DFT results

compound; symmetry; system; experiment; functional; volume [Å³ per atom]
Ta3Cd2; I4/mmm; -; -; r²SCAN; 19
BePb3S4; P-43m; -; -; GGA-PBEsol; 28
B19 TiPt; Pmma; +1% biaxial strain in the (100) plane; unstrained TiPt (Pm-3m): volume 16.26 Å³/atom (diffraction); GGA-PBEsol; 15
Hf2SnS5Te; P3m1; +1.5% biaxial strain in the (0001) plane; -; r²SCAN+D3(BJ); 24
Al3P2As; C2/m; Immm order; -; BEEF-vdW; 17
Cd3MgS2Te2; Pmm2; -0.8% biaxial strain in the (100) plane; -; GGA-PBEsol; 28
LaWO4; Cmmm; -; -; GGA-PBEsol; 14
Mg2SnZnO4; P2/m; at 16 GPa; -; MACE-MPA-0 (machine-learned potential); 10